Computed values

According to DFT (r2SCAN), CdCl2-type NiCl2 in R-3m has a largest local magnetic moment (spin contribution) of 1.599 μ_B. Measurements on it find an ordered moment of 2.11 μB (for Ni).

According to vdW-DF2, trigonal PdAu₆AgIn₂ in P3m1 (remark: doubtful: it includes the strain energy of another functional's geometry) has a formation energy of 0.03 eV atom⁻¹.

According to DFT-PBEsol, orthorhombic Fe₃NiB₂ in Fmm2 has a net magnetization of 0.97 μB per atom.

According to PET-OMAD-S (machine-learned potential), monoclinic ScInAlN₃ in Cm has a B0 of 152 GPa.

At the DFT (LDA) level, a sheet of Bi2Se2Te (-2% biaxial strain in its plane) shows an electron affinity (EA) of 4.72 eV.

At the BLYP level, hexagonal W₂S₃Se in P-6m2 (ordered, space group P-6m2, 20% unlike pairs) shows a calculated bandgap energy of 0.51 eV.

At the DFT-PBE level, cubic PdTe₂ (palladium ditelluride) in Pa-3 (P = 1 GPa) (remark: without LO-TO splitting) shows a top zone-centre optical mode of 148 1/cm.

At the DFT-PBEsol level, tetragonal Zn₂SeTe in P-4m2 (ε_biax = +0.5% in the (100) plane) shows a lattice constant c of 5.864 Å, a calculated density of 5.552 g cm⁻³, a nearest-neighbor distance averaged over all atoms of 2.509 Å, a smallest first-neighbour distance of tellurium of 2.603 Å, a first-shell Te bond distance (max.) of 2.607 Å and an out-of-plane strain ε⊥ for the (100) orientation of -0.375 %.

According to DFT (r2SCAN), B2 AuMn in Pm-3m (remark: not the ground state) has an elastic Debye temperature θD of 214.2 K.

According to WC, rhombohedral Ta₄WC₅ in R-3m (ε_biax = +1.5% in the (0001) plane) has a DOS near EF (about ±0.2 eV) of 0.360 states/eV per atom.

At the HSE06@PBE level, a sheet of Bi2S3 shows a calculated min. direct gap of 2.041 eV.

At the DFT-PBE level, trigonal Zr₃Mn₈Si in P3m1 (treated as non-magnetic) shows a DOS near EF (about ±0.4 eV) of 1.212 states/eV per atom.

According to hybrid DFT (HSE06), a free-standing 2D crystal of SnO (stannous oxide) has an electron affinity (EA) of 2.95 eV.

According to r2SCAN+rVV10, orthorhombic InB₃N₃Sb in Pmm2 (P = 4 GPa) (remark: doubtful) has a DOS near EF (about ±0.2 eV) of 0.223 states/eV per atom.

According to DFT (r2SCAN), cubic perovskite lead zirconium oxide has a volume of 14.4 A^3/atom. When PbZrO3 (Pbam) is measured, the volume is 14.25 Å³/atom (300 K, diffraction).

At the MACE-MPA-0 (machine-learned potential) level, BiPb2NbO6 in Amm2 shows a volume of 17.6 A^3/atom.